Simulation summary

Calculations on Mg2La [P63/mmc] with DFT (PBEsol) yield a formation enthalpy of 0.01 eV/atom.

Calculations on PdNi3Si4 [Pm] (ε_biax = -3% in the (001) plane) with DFT (PBEsol) yield a d_max from Ni to its first coordination shell of 2.771 Å and an out-of-plane strain ε⊥ for the (001) orientation of 3.144 %.

With PET-OMat-S (machine-learned potential), we obtain for FeCoNi [Imm2] (+1% uniaxial strain along [010]) a V/N of 11.1 Å3/atom.

With AM05, we obtain for hexagonal Ni2In [P63/mmc] a V/N of 13.4 Å3/atom. In experiments on it, the volume is 13.56 Å³/atom (diffraction).